We ran GGA-PBEsol on ZnSiAs2 (space group R3m) and found that its volume is 21.7 Å^3/atom.

We ran PBE+D3(BJ) on β-cuprous bromide (space group P6₃mc) and found that its G_VRH is 9.96 GPa, its VRH Young's modulus is 28.04 GPa, its elastic stiffness coefficient c11 is 62.70 GPa, its elastic stiffness coefficient c12 is 44.92 GPa and its elastic stiffness coefficient c13 is 41.15 GPa.

When SiGe (space group P21/m) (-1.2% biaxial strain in the (001) plane) is calculated with GFN1-xTB (tight binding), the lowest Γ-point phonon frequency excluding acoustic modes (imaginary reported as negative) is 65.61 cm^-1.

When Ni₅Te₈ (space group P3̄m1) is calculated with GGA-PBEsol, the electronic DOS in a window of about ±0.4 eV centered on the Fermi energy is 0.597 states/eV per atom.

When Si₇C (space group P4̄3m) is calculated with r2SCAN meta-GGA, the G_VRH is 81.70 GPa, the VRH Young's modulus is 197.5 GPa, the elastic stiffness coefficient c11 is 197.1 GPa, the elastic stiffness coefficient c12 is 70.91 GPa and the elastic stiffness coefficient c44 is 97.12 GPa.

When lutetium disilicate (space group P2₁/m) is calculated with GGA-PBEsol, the electron band mass is 0.43 m0.

When ordered GaP₀.₄As₀.₄Sb₀.₂ (space group R3m) is calculated with GGA-PBE, the E_f is -0.30 eV/atom.

When RuO4 (space group C2/c) (at 2 GPa) is calculated with r2SCAN+D3(BJ), the maximum distance from O to its first-shell neighbors is 1.687 angstrom and the change in cell volume is -8.532 %.

We ran r2SCAN meta-GGA on BaSrTiSnO6 (space group F-43m) (-4.5% biaxial strain in the (001) plane) and found that its calculated minimum direct energy gap is 3.920 eV.

We ran GGA-PBEsol on ordered Sr₀.₅Ca₀.₅F₂ (space group R3̄m) (ε_biax = +1.5% in the (0001) plane) and found that its lattice parameter a is 4.020 angstrom, its unit-cell edge length c is 19.05 angstrom, its calculated density is 3.806 g/cm3, its mean nearest-neighbor separation is 2.378 angstrom, its min. Ca–1NN distance is 2.314 angstrom and its maximum distance from Ca to its first-shell neighbors is 2.425 angstrom.

We ran PBE+D3(BJ) on Mo2Se3Te (space group P3m1) (-3% biaxial strain in the (0001) plane, other dimensions held) and found that its calculated minimum direct energy gap is 1.048 eV. Measurements on Mo2Se3Te (alloy, P63/mmc) find an optical gap of 1.42 eV (1 layer, photoluminescence peak).

When alpha-PbF2 (space group Pnma) (+1% biaxial strain in the (010) plane) is calculated with GGA-PBEsol, the static dielectric constant is 37.2. When unstrained PbF2 (fluorite, Fm-3m) is measured, the static permittivity is 29 (single crystal, 298 K).

We ran GGA-PBE on Zn2SnGeN4 (space group Pc) (at 7.5 GPa) and found that its lattice parameter a is 5.314 angstrom, its b-axis lattice constant is 5.627 angstrom, its unit-cell edge length c is 8.417 angstrom, its calculated density is 6.428 g/cm3, its mean nearest-neighbor separation is 1.926 angstrom and its min. Ge–1NN distance is 1.860 angstrom.

We ran mBJ on ordered GeS₀.₅Se₀.₅ (space group Pmn2₁) ([100]–[001] shear strain: +1.2%) and found that its calculated minimum direct energy gap is 1.645 eV. Measurements on unstrained GeS0.5Se0.5 (alloy, Pnma) find a smallest direct gap of 1.38 eV (polarised absorption and photoreflectance).

We ran PET-MAD-S 1.6 (machine-learned potential) on SrCdF₄ (space group P4/mmm) (remark: without LO-TO splitting) and found that its ω_max(Γ) is 380 cm^-1.

We ran rigid-ion Morse (force field) on Zr₃GeO₈ (space group Cmmm) and found that its volume is 11.9 Å^3/atom. As measured, Zr3GeO8 (I-42m) has a volume of 10.91 Å³/atom (diffraction).

We ran PBEsol+D3(BJ) on a sheet of MoSTe (+2% uniaxial strain along a shortest lattice vector, other dimensions held) (remark: doubtful) and found that its conduction band minimum below the vacuum level is 4.78 eV.

When B2 TiZn (space group Pm-3m) is calculated with GGA-PBE, the calculated density is 6.041 g/cm3, the mean nearest-neighbor separation is 2.724 angstrom, the lattice parameter a is 3.146 angstrom and the average nearest-neighbor distance at the 8-coordinate Ti site is 2.724 angstrom. In the lab, TiZn (Pm-3m) shows a = 3.146 Å (B2 (CsCl type)).

We ran GGA-PBE on TaNbO₅ (space group P2₁/m) and found that its calculated minimum direct energy gap is 2.911 eV.

When CGeSi₄ (space group P3m1) is calculated with r2SCAN meta-GGA, the calculated bandgap energy is 0.00 eV.

We ran HSE06@PBE on InGa3O6 (space group Cm) (-1% uniaxial strain along [100]) and found that its calculated bandgap energy is 3.31 eV. When (In0.25Ga0.75)2O3 (alloy) is measured, the band gap is 4.55 eV (film).

We ran PET-OMat-S (machine-learned potential) on HfSiCSn (space group P3m1) (remark: without LO-TO splitting) and found that its ω_max(Γ) is 839 cm^-1.

When HfWN (space group Cm) is calculated with PET-MAD-S 1.6 (machine-learned potential), the volume is 13.4 Å^3/atom.

We ran MACE-MPA-0 (machine-learned potential) on ZnBeSeTe (space group P3m1) and found that its G_VRH is 30.03 GPa, its VRH Young's modulus is 77.15 GPa, its elastic stiffness coefficient c11 is 104.8 GPa, its elastic stiffness coefficient c12 is 43.43 GPa, its elastic stiffness coefficient c13 is 27.82 GPa and its elastic stiffness coefficient c33 is 129.2 GPa.

We ran PBE+D3(BJ) on ordered W₀.₅Mo₀.₅SSe (space group Pm) and found that its E_f is -0.79 eV/atom.

When Ni5Ge2Si3 (space group P4/mmm) is calculated with GGA-PBEsol (remark: without LO-TO splitting), the ω_max(Γ) is 364 cm^-1.

We ran PET-OMat-S (machine-learned potential) on Sc₂InGaAl₂N₆ (space group C2) (C2 ordered phase, 43% dissimilar pairs) and found that its ΔE relative to the C2 ordered structure (71% unlike pairs) is -1.013 meV/atom.

When Cu₃NbSe₃S (space group R3m) (+2% biaxial strain parallel to (112̄0), zero out-of-plane strain) is calculated with RPBE (remark: doubtful), the electron band mass is 1.11 m0.

When CoSi (space group F-43m) is calculated with GGA-PBE (remark: doubtful: it includes the strain energy of another functional's geometry), the energy relative to the P213 phase is 976.1 meV/atom.

When w-boron nitride (ε_biax = -0.75% in the (0001) plane) is calculated with GW (G0W0@PBE), the calculated minimum direct energy gap is 10.34 eV. As measured, BN (hexagonal (h-BN), P63/mmc) has a smallest direct gap of 6.4 eV (film, 300 K, photocurrent spectroscopy).

When nickel monogermanide (space group Pm3̄m) is calculated with GGA-PBE, the volume is 13.2 Å^3/atom. Experimentally, NiGe (Pnma) has a volume of 13.40 Å³/atom (diffraction).

We ran GGA-PBEsol on cubic perovskite potassium tantalum oxide (ε_biax = -2% in the (001) plane) and found that its electron band mass is 0.38 m0. Measurements on unstrained KTaO3 (perovskite, Pm-3m) find an electron mass of 0.8 m_e (density-of-states, Seebeck coefficient).